Calculated properties

According to r2SCAN meta-GGA, K3Au4Te4 in Pbam, orthorhombic has an average volume per atom of 31.3 Å³/atom. At the r2SCAN meta-GGA level, Li2Hg in P6/mmm, hexagonal shows an average volume per atom of 17.1 Å³/atom. According to r2SCAN+rVV10, MgHg10TcSe4S8 in P1, triclinic has an average volume per atom of 26.2 Å³/atom. At the r2SCAN meta-GGA level, Ag2GaAlO4 in P-3m1 shows an average volume per atom of 11.5 Å³/atom. At the r2SCAN meta-GGA level, TiMoC2 in P63/mmc, hexagonal shows an average volume per atom of 10.1 Å³/atom. At the r2SCAN+D4 level, TiNbSe4 in P2/m, monoclinic shows an average volume per atom of 22.3 Å³/atom. According to r2SCAN+U, MgFeO2 in P21/c has an average volume per atom of 9.8 Å³/atom. According to r2SCAN meta-GGA, Ti4C3Sb2 in P-3m1, trigonal has an average volume per atom of 15.1 Å³/atom. According to HSE06+D3, Pr2SeS2 in I-42d, tetragonal has an average volume per atom of 23.8 Å³/atom. At the r2SCAN+rVV10 level, CsLaTe2 in R-3m, rhombohedral shows an average volume per atom of 42.9 Å³/atom. According to r2SCAN meta-GGA, Ti4O5 in I4/m, tetragonal has an average volume per atom of 10.0 Å³/atom. According to r2SCAN+rVV10, CsHf8Nb8Si16Sb9Te7 in Cm, monoclinic has an average volume per atom of 22.8 Å³/atom. At the r2SCAN+rVV10 level, ordered CsMo3Se1.5S1.5 in P-3, trigonal shows an average volume per atom of 24.4 Å³/atom. At the r2SCAN0 level, NbO(AsO4) in P4/n, tetragonal shows an average volume per atom of 12.4 Å³/atom. At the r2SCAN+rVV10 level, LiAg2SbS4 in I-4, tetragonal shows an average volume per atom of 22.8 Å³/atom. At the r2SCAN+rVV10 level, RbScHf2Te6 in P-31m, trigonal shows an average volume per atom of 38.4 Å³/atom. According to r2SCAN meta-GGA, ScSeS in C2/m has an average volume per atom of 21.5 Å³/atom. At the r2SCAN meta-GGA level, Cs6Rb8Si4Te3F24 in R-3m, rhombohedral shows an average volume per atom of 25.1 Å³/atom. According to r2SCAN meta-GGA, NaTlCu12Al16Th2O48 in Fm-3, cubic has an average volume per atom of 9.1 Å³/atom. When Nb2O5 (C2/c) is measured, the volume is 11.91 Å³/atom (diffraction). At the r2SCAN+rVV10 level, Nb2O5 in Pmmn, orthorhombic shows an average volume per atom of 13.9 Å³/atom. According to r2SCAN+rVV10, Cu2GaBTe4 in I-42m, tetragonal has an average volume per atom of 24.1 Å³/atom. At the r2SCAN meta-GGA level, ZrTi2N3 in P3112 shows an average volume per atom of 10.4 Å³/atom. At the DFT-LDA level, Zr7WB16 in P6/mmm, hexagonal shows an average volume per atom of 9.7 Å³/atom. According to r2SCAN meta-GGA, Ti3Ru6AlSi2 in Fddd, orthorhombic has an average volume per atom of 13.4 Å³/atom.